Simulation summary

formula	symmetry	case	theory	result	observed
BeF6RbSb	P21, #4	-	an optimally tuned hybrid (PBE-based)	tuned share of exact exchange at short range 47.6 %; spread of the Wannier function that it's tuned on 4.83 Å²	-
B2Ir2La	Fddd, #70	-	DFT (PBE)	net moment 0.00 μB per atom	-
GaPt2Zr	P63/mmc, #194	-	DFT (PBE)	bulk modulus 176 GPa	-
AuCaCu4	F-43m, #216	-	r2SCAN meta-GGA	net moment 0.00 μB per atom	-
O3ReSr	R-3c, #167	spins: c	r2SCAN with spin-orbit coupling	inversion energy by r2SCAN (negative if inverted) 1.43 eV	-
CHfTi	F-43m, #216	-	rev-vdW-DF2	density 8.87 g/cm³; energy above competing phases 36 meV/atom; states at Fermi level 0.35 per eV per atom	-
BBiO3	R3c, #161	-	HSE06 hybrid DFT	volume 13.2 Å³ per atom	BBiO3 (P21/c): volume = 13.07 Å³/atom (diffraction)
FeNiO6Sr2	Fm-3m, #225	transition: Curie	PBE force theorem, Monte Carlo	Curie temperature by the force theorem 264 K	-